Formula & Symmetry & System & Functional & Remark & Result & observed \\
\hline
ordered InAs₀.₇₅P₀.₂₅ & Pmm2, no. 25 & - & HSE06 + spin-orbit coupling & - & S_undoped(300 K) with DOS scattering -983 uV/K & - \\
Fe5CoRh2 & I4/mmm & - & r²SCAN + spin-orbit coupling & - & orbital moment of Rh for c-axis magnetisation 0.061 Bohr magnetons; orbital magnetic moment of cobalt with spins along the a axis 0.068 Bohr magnetons; orbital magnetic moment of rhodium with spins along the a axis 0.063 Bohr magnetons & - \\
Sr₂TaMoO₆ & Fm3̄m, no. 225 & - & r²SCAN + spin-orbit coupling & - & orbital moment of Ta for c-axis magnetisation -0.011 Bohr magnetons; orbital moment of Mo for c-axis magnetisation -0.061 Bohr magnetons; orbital magnetic moment of tantalum with spins along the a axis -0.001 Bohr magnetons; orbital magnetic moment of molybdenum with spins along the a axis -0.058 Bohr magnetons & - \\
Ti₃Au₂Zn₄ & C2/m, no. 12 & recoil-free γ-ray resonance absorption by gold-197 & r2SCAN meta-GGA & - & nuclear quadrupole splitting of Au 2.24 mm/s; gold electric field gradient (Vzz) 21.1 ×10²¹ V/m²; asymmetry parameter of the electric field gradient at Au 0.11 & - \\
trigonal SbI₃ & - & - & revTPSS & it relaxed far from the starting structure & heat of formation -0.4 eV per atom & formation enthalpy = -100.4 kJ/mol (298 K) \\
MnNi₂Ge₃ & Cmmm, no. 65 & - & r2SCAN meta-GGA & - & Neel temperature 732 K & - \\
Rh₃PtIn₄ & I4/mmm, no. 139 & - & r2SCAN meta-GGA & - & platinum electric field gradient (Vzz) -3.54 ×10²¹ V/m²; asymmetry parameter of the electric field gradient at Pt 0.00 & - \\
NiPd₆Cu₅ & Cmmm, no. 65 & - & r2SCAN meta-GGA & - & Ni 3d partial density of states at the Fermi level per eV per Ni atom 0.66; Pd 4d partial density of states at the Fermi level per eV per Pd atom 0.21; Cu 3d partial density of states at the Fermi level per eV per Cu atom 0.17 & - \\
PtCuSb₄ & P2₁/c, no. 14 & - & r2SCAN meta-GGA & - & platinum electric field gradient (Vzz) -4.61 ×10²¹ V/m²; asymmetry parameter of the electric field gradient at Pt 0.75 & - \\
AlPSe₄ & P4̄2c, no. 112 & holes & r²SCAN + spin-orbit coupling & - & maximum S²σ/τ at 300 K 4.0 ×10¹⁰ W/(m K² s); maximum S²σ/τ at 600 K 9.8 ×10¹⁰ W/(m K² s); maximum S²σ/τ at 900 K 15 ×10¹⁰ W/(m K² s) & - \\
Zn3(AsO4)2·8H2O & C2/m & holes & HSE06 + spin-orbit coupling & The holes are so heavy that they may hop rather than move in bands, which the calculation assumes & S (600 K, doping 1e+18 cm⁻³) 770 uV/K; S (600 K, doping 1e+19 cm⁻³) 571 uV/K; S (600 K, doping 1e+20 cm⁻³) 373 uV/K; S (600 K, doping 1e+21 cm⁻³) 176 uV/K & - \\
LaI₃ & Cmcm, no. 63 & - & r²SCAN + spin-orbit coupling & - & ratio of electrical conductivity to relaxation time at 900 K without doping 2.7e-05 ×10¹⁸ per Ω m s & - \\
Hf2TiFe3 & P4/mmm & - & r²SCAN + spin-orbit coupling & - & orbital moment of Hf for c-axis magnetisation -0.010 Bohr magnetons; orbital magnetic moment of hafnium with spins along the a axis -0.010 Bohr magnetons; orbital magnetic moment of titanium with spins along the a axis -0.017 Bohr magnetons & - \\
HgCrF₆ & P1̄, no. 2 & - & r²SCAN+U & - & abs(m_spin) on Cr (SOC) 1.63 Bohr magnetons; total spin moment M_spin with spin–orbit coupling (SOC) 2.00 μB per formula unit & - \\
Heusler Rh₂MnSn & Fm3̄m, no. 225 & neutral Sn monovacancy, Sn-rich conditions & r2SCAN meta-GGA & ends as Mn on Sn's site beside a vacancy of Mn & Δμ_tot -3.3 Bohr magnetons & - \\
Ca₂La₂RhPt₂ & C2/m, no. 12 & - & r2SCAN meta-GGA & - & lanthanum electric field gradient (Vzz) 4.14 ×10²¹ V/m² & - \\